{"compound": "GeMnO4", "space_group": "Pmn21, #31", "method": "r2SCAN+U", "largest atomic moment [μB]": 2.55, "magnetisation [T]": 0.00, "lead of parallel spins over the best other order [meV per magnetic atom]": -15}
{"compound": "CoLaN", "space_group": "Cmcm, #63", "method": "r2SCAN", "density [g/cm³]": 6.80, "energy above competing phases [meV/atom]": 229, "cohesive energy [eV/atom]": 5.27, "states at Fermi level [per eV per atom]": 0.40}
{"compound": "Li8Pb3Zn5", "space_group": "P-43m, #215", "method": "r2SCAN", "volume [Å³/atom]": 16.9}
{"compound": "BeVO2(AsO4)", "space_group": "P1", "method": "r2SCAN", "formation energy [eV/atom]": -2.07}
{"compound": "AsHgK", "space_group": "P63/mmc, #194", "method": "r2SCAN+rVV10", "calculated band gap [eV]": 0.00, "lab value": "band gap 0.14 eV (single crystal, thermal activation fit of resistivity)"}
{"compound": "CdGeO3", "space_group": "P21/c", "method": "r2SCAN", "magnetic moment [μB/atom]": 0.00}
{"compound": "Mn2OsPdSb2", "space_group": "P-4m2, #115", "method": "PBE", "largest atomic moment [μB]": 3.40, "magnetisation [T]": 0.63, "size of the spin polarisation at Fermi level [%]": 21, "lead of parallel spins over the best other order [meV per magnetic atom]": 12}
{"compound": "CaMn2N2", "space_group": "P-4m2", "method": "r2SCAN", "magnetic moment [μB/atom]": 0.00}
{"compound": "MoNaO6Si2", "space_group": "P-1, #2", "method": "r2SCAN", "largest atomic moment [μB]": 1.24, "magnetisation [T]": 0.00, "lead of parallel spins over the best other order [meV per magnetic atom]": -168}
{"compound": "Ta8TeTi", "space_group": "P4/nmm, #129", "method": "r2SCAN+rVV10", "magnetic moment [μB/atom]": 0.00}
{"compound": "Ca2CoO6Re", "space_group": "P21/c, #14", "method": "r2SCAN+U", "magnetic moment [μB/atom]": 0.20}
{"compound": "Al2MgMnO6", "space_group": "R3, #146", "method": "r2SCAN+U", "volume [Å³/atom]": 9.0}
{"compound": "BaInMg3", "space_group": "I4mm, #107", "method": "r2SCAN", "density [g/cm³]": 3.48, "cohesive energy [eV/atom]": 2.12, "states at Fermi level [per eV per atom]": 0.56}
{"compound": "Cu2RbTaTe4", "space_group": "Ama2, #40", "method": "PBE", "volume [Å³/atom]": 33.0}
{"compound": "PtB", "space_group": "P-6m2", "method": "PBE", "formation energy [eV/atom]": 0.08}
{"compound": "iron(II) diphosphate", "space_group": "C2/m, #12", "method": "r2SCAN+U", "density [g/cm³]": 3.88, "energy above competing phases [meV/atom]": 8}